Computed values

crystal	symmetry	system	functional	remark	atomic volume [Å³ per atom]	expt.
Zr3Mo	Immm	-	rMS-RPBEl	-	21.0	-
RuB	P6_3/mmc, No. 194	-	DFT (PBEsol)	-	10.0	-
Ba3Ca4O7	Immm, No. 71	-	SevenNet-0 (machine-learned potential)	-	17.8	-
wurtzite CdS	P63mc	+3% biaxial strain in the (0001) plane	DFT-LDA	-	24.8	unstrained CdS (P63mc): volume 25.12 Å³/atom (diffraction)
thortveitite-type Cd2V2O7	-	-	r2SCAN meta-GGA	-	14.2	Cd2V2O7 (P-1): volume 12.79 Å³/atom (296 K, diffraction)
double perovskite Ba2InTaO6	-	-	r2SCAN meta-GGA	-	14.3	-
RhPdO2	R-3m, No. 166	-	HSE06 hybrid DFT	-	11.9	-
Sr2ZnO3	Imm2, No. 44	-	r2SCAN meta-GGA	-	15.0	-
Pb2HfTiO6	Imm2	-	MS0	-	14.2	-
CsRbSn2O3	R-3m, No. 166	(10-10) biaxial strain, ε = -1.6%	HISS	-	24.0	-
orthorhombic Cd2SnO4	-	-	MACE-MPA-0 (machine-learned potential)	-	13.2	volume 12.51 Å³/atom (diffraction)
Pd2AlSn3	Pn-3m, No. 224	-	PET-OMat-S (machine-learned potential)	-	21.9	-
Mg2Y3Al	P-3m1	-	PET-OMAD-S (machine-learned potential)	-	25.0	-
MgWRh2	Cmmm	-	DFT (PBEsol)	-	14.6	-
Al4As3Bi	P-43m, No. 215	-	r2SCAN meta-GGA	-	24.9	-
GeSb2Se4	R-3m, No. 166	external pressure of 0.5 GPa	r²SCAN+rVV10	-	25.4	-
CSi4	C2/m, No. 12	-	DFT (PBEsol)	-	15.5	-
NbRh	P2/m	-	PET-OMat-S (machine-learned potential)	-	16.0	NbRh (P4/mmm): volume 15.38 Å³/atom (diffraction)
Cd2MgSeTe2	C2, No. 5	-	DFT (PBEsol)	-	27.0	-
Nb2WMo	Pmmm, No. 47	-	vdW-DF2	-	17.9	-
K3RbGe2As4	Cm, No. 8	-	DFT (PBEsol)	-	30.9	-
Al2S3	C2/m, No. 12	-	vdW-DF	-	23.9	-
Zr2VAl3	R-3m, No. 166	uniaxial strain ∥ [0001]: +2.4%	PET-OMat-S (machine-learned potential)	-	18.0	-
W2Ti2S7Se	P3m1, No. 156	(0001) biaxial strain, ε = +3%	GFN1-xTB (tight binding)	doubtful: it relaxed to a cell whose proportions differ from the given one's by over 8%	17.9	-